Calculated properties

At the MACE-MPA-0 (machine-learned potential) level, LiLu₂NbO₆ (No. 14) shows a cell volume per atom of 12.1 Å^3/atom. According to PBEsol, Pb5SSe4 (I4/m) has a cell volume per atom of 27.8 Å^3/atom. According to SevenNet-l3i5+D3(BJ) (machine-learned potential), AgSe₂O₅ (No. 15) (-4.5% (001) biaxial strain) has a cell volume per atom of 15.0 Å^3/atom. At the CHGNet 0.3.0 (machine-learned potential) level, FeGe2 (I4/mcm) shows a cell volume per atom of 14.4 Å^3/atom. At the PBEsol level, La2NiAlO6 (R-3) (spins alternating (10-10) planes) shows a cell volume per atom of 11.0 Å^3/atom. According to r²SCAN, Cu₂HgGeS₄ (No. 40) has a cell volume per atom of 20.3 Å^3/atom. Experimentally, Cu2HgGeS4 (I-42m) has a volume of 19.84 Å³/atom (diffraction). At the MS-B86bl level, Sb4Te3 (R-3m) shows a cell volume per atom of 31.5 Å^3/atom. According to r2SCAN+rVV10, WPtS3Se (P3m1) has a cell volume per atom of 19.4 Å^3/atom. According to SevenNet-0 (machine-learned potential), BaAgPS₄ (No. 82) has a cell volume per atom of 29.6 Å^3/atom. At the r²SCAN level, orthorhombic PdSn (-1.6% uniaxial strain parallel to [010]) shows a cell volume per atom of 19.5 Å^3/atom. In the lab, unstrained PdSn (Pnma) shows a volume of 18.74 Å³/atom (diffraction). At the PBEsol level, Ba₂NiO₄ (No. 227) shows a cell volume per atom of 17.4 Å^3/atom. At the MACE-MPA-0 (machine-learned potential) level, Y₂AgCd (No. 123) (+2.4% (001) biaxial strain) shows a cell volume per atom of 25.9 Å^3/atom. At the rVV10 level, C₁₀H₁₄N₄NiO₁₀ (No. 2) (under an applied pressure of 2 GPa) shows a cell volume per atom of 8.5 Å^3/atom. Experimentally, C10H14N4NiO10 (P-1) at ambient pressure has a volume of 9.80 Å³/atom (296 K, diffraction). According to PET-MAD-S 1.6 (machine-learned potential), NaAg₂AlCl₆ (No. 146) has a cell volume per atom of 22.6 Å^3/atom. According to r²SCAN, AgSn₅Sb₄ (No. 139) has a cell volume per atom of 28.0 Å^3/atom. According to r²SCAN, Al₃BAs₃Sb (No. 38) (-2% uniaxial strain parallel to [001]) has a cell volume per atom of 21.7 Å^3/atom. According to PBEsol, KScIn₂Br₆ (No. 146) (ordered R3 structure with 80% unlike-atom pairs) has a cell volume per atom of 34.4 Å^3/atom. At the PET-OMat-S (machine-learned potential) level, TaPd₆Al (No. 123) shows a cell volume per atom of 15.2 Å^3/atom. According to HSE06+D3, LuScH₂Br₄ (No. 187) has a cell volume per atom of 20.8 Å^3/atom. At the r2SCAN+D3(BJ) level, PSF3 (Pmn21) (at 4 GPa) shows a cell volume per atom of 14.6 Å^3/atom. According to PBEsol, PdCu₂Al₃ (No. 123) (-1.6% (001) biaxial strain) has a cell volume per atom of 13.2 Å^3/atom. At the mBEEF level, Mo₂Au (No. 139) shows a cell volume per atom of 15.7 Å^3/atom. According to r²SCAN, In₄ZrTe₄ (No. 2) (+2% uniaxial strain parallel to [001]) has a cell volume per atom of 33.1 Å^3/atom. At the PBEsol level, chalcopyrite AgGaS2 (I-42d) shows a cell volume per atom of 20.9 Å^3/atom. In experiments on it, the volume is 21.30 Å³/atom (diffraction). At the PET-OMat-S (machine-learned potential) level, Ru4Cu (Immm) (+2.4% biaxial strain in the (001) plane) shows a cell volume per atom of 13.9 Å^3/atom. At the vdW-DF2 level, Cd₃PbS₃Se (No. 123) shows a cell volume per atom of 25.3 Å^3/atom. According to TM, Sc₂Cu₂In (No. 127) (remark: doubtful: the cell isn't fully relaxed) has a cell volume per atom of 17.6 Å^3/atom. According to r²SCAN, InGaCuO4 (R3m) has a cell volume per atom of 11.5 Å^3/atom. According to r²SCAN, NbCo3Ge2 (P63/mmc) has a cell volume per atom of 12.5 Å^3/atom. According to rev-vdW-DF2, GeTe₃ (No. 11) has a cell volume per atom of 29.4 Å^3/atom. At the r²SCAN level, In2Ga3As5 (Imm2) (+3% biaxial strain in the (001) plane) shows a cell volume per atom of 25.7 Å^3/atom. At the PBEsol level, Ti₃WCN₂ (No. 44) shows a cell volume per atom of 10.7 Å^3/atom.